At the HSE level, GaCuSr₂O₃S (P4/nmm) shows a volume of 14.7 Å³ per atom. According to r²SCAN+rVV10, Ta₆Ca₄O₁₉ (I23) has a volume of 13.5 Å³ per atom. According to HSE, orthorhombic copper cadmium germanium sulfide has a volume of 20.1 Å³ per atom. In experiments on Cu2CdGeS4 (Pmn21), the volume is 19.85 Å³/atom (diffraction). At the r²SCAN level, Ti2WPd (P4/mmm) shows a volume of 15.7 Å³ per atom. At the r²SCAN level, CaMg4Ir (Cmcm) shows a volume of 23.1 Å³ per atom. At the r²SCAN+rVV10 level, GaLaGeH (P3m1) shows a volume of 17.9 Å³ per atom. At the r²SCAN level, MgZrPt4 (F-43m) shows a volume of 17.2 Å³ per atom. According to r²SCAN, ZnMnSb (P2₁/m) has a volume of 19.0 Å³ per atom. According to HSE, W₃Sb₂O₁₂ (P2₁/c) has a volume of 15.5 Å³ per atom. According to r²SCAN, CuTaSi (Pnma) has a volume of 13.8 Å³ per atom. According to HSE, CdCu₂SiSe₄ (Pmn2₁) has a volume of 22.8 Å³ per atom. At the r²SCAN+rVV10 level, LiGe3SbTe5 (R3m) shows a volume of 27.4 Å³ per atom.